First-principles data

Q: What does DFT-PBEsol give for Mg5Se2Te3 (I-4m2, tetragonal) (remark: without LO-TO splitting)?
A: The ω_max(Γ) is 296 cm⁻¹.

Q: What does DFT-PBEsol give for Sr3PbSe4 (P4/mmm, tetragonal) (remark: without LO-TO splitting)?
A: The ω_max(Γ) is 156 cm⁻¹.

Q: What does DFT-PBEsol give for orthorhombic ferrous disulfide (pressure: 8 GPa) (remark: without LO-TO splitting)?
A: The ω_max(Γ) is 510 cm⁻¹.
Experimentally, FeS2 (Pnnm) at ambient pressure has a highest zone-centre phonon of 455 cm⁻¹ (Raman scattering).

Task: estimate the DFT-PBEsol result for Ti5MoSb2 (P-4m2, tetragonal) (remark: without LO-TO splitting).
Answer: ω_max(Γ) 300 cm⁻¹